{"compound": "orthorhombic BaLu2Te4", "space_group": "Cmcm", "method": "DFT-HSE06", "theoretical minimum vertical gap between the valence and conduction bands [eV]": 1.53}
{"compound": "LiCuO2", "space_group": "P21/c", "method": "DFT-r2SCAN", "theoretical minimum vertical gap between the valence and conduction bands [eV]": 0.86}
{"compound": "tetragonal NaGaSn2S6", "space_group": "I-42d", "method": "DFT-HSE06", "theoretical minimum vertical gap between the valence and conduction bands [eV]": 3.22}
{"compound": "tetragonal Sr2CaI6", "space_group": "P42/mnm", "method": "DFT-HSE06", "theoretical minimum vertical gap between the valence and conduction bands [eV]": 4.67}
{"compound": "NaLiMn2Cl6", "space_group": "P21212", "method": "DFT-HSE06", "theoretical minimum vertical gap between the valence and conduction bands [eV]": 5.40}
{"compound": "CuPt-type In0.5Al0.5P", "method": "HSEsol", "theoretical minimum vertical gap between the valence and conduction bands [eV]": 2.47, "ρ [g/cm³]": 3.75, "energy above the convex hull of competing phases [meV per atom]": 26, "measured": "In0.5Al0.5P (alloy, F-43m): smallest direct gap = 2.61 eV (film, 6e+17 carriers per cm³, p-type cladding layer in laser structure, photoreflectance)"}
{"compound": "orthorhombic AgCuS", "space_group": "Cmcm", "method": "DFT-HSE06", "theoretical minimum vertical gap between the valence and conduction bands [eV]": 1.97, "measured": "AgCuS (room-temperature orthorhombic (beta), Cmc21): band gap = 0.9 eV (optical diffuse reflectance)"}
{"compound": "trigonal V3SeCl7", "space_group": "P3m1", "method": "r²SCAN+U+rVV10", "theoretical minimum vertical gap between the valence and conduction bands [eV]": 1.14}
{"compound": "cubic perovskite RbPdF3", "method": "DFT-HSE06", "theoretical minimum vertical gap between the valence and conduction bands [eV]": 4.02, "ρ [g/cm³]": 5.10, "measured": "density = 5.16 g/cm³ (cubic perovskite, single crystal, pycnometry)"}
{"compound": "rhombohedral NaSnSb", "space_group": "R3m", "method": "DFT-r2SCAN", "theoretical minimum vertical gap between the valence and conduction bands [eV]": 0.42}
{"compound": "TlMgAlF6", "space_group": "F-43m", "method": "DFT-HSE06", "theoretical minimum vertical gap between the valence and conduction bands [eV]": 6.30}
{"compound": "monoclinic Na4TlI3Br2", "space_group": "C2/m", "method": "DFT-HSE06", "theoretical minimum vertical gap between the valence and conduction bands [eV]": 3.69}
{"compound": "triclinic TaI3Br", "space_group": "P-1", "method": "DFT-HSE06", "theoretical minimum vertical gap between the valence and conduction bands [eV]": 1.67, "theoretical band gap in the presence of spin-orbit coupling [eV]": 1.46}
{"compound": "hexagonal KZnSb", "space_group": "P-6m2", "method": "DFT-HSE06", "theoretical minimum vertical gap between the valence and conduction bands [eV]": 1.32}
{"compound": "monoclinic LiBO2", "method": "DFT-HSE06", "theoretical minimum vertical gap between the valence and conduction bands [eV]": 7.46, "measured": "optical gap = 7.56 eV (vacuum-UV transmission cutoff)"}
{"compound": "CdIn2S4", "space_group": "Fd-3m", "method": "DFT-HSE06", "theoretical minimum vertical gap between the valence and conduction bands [eV]": 2.43, "measured": "smallest direct gap = 2.5 eV (300 K, reflectivity)"}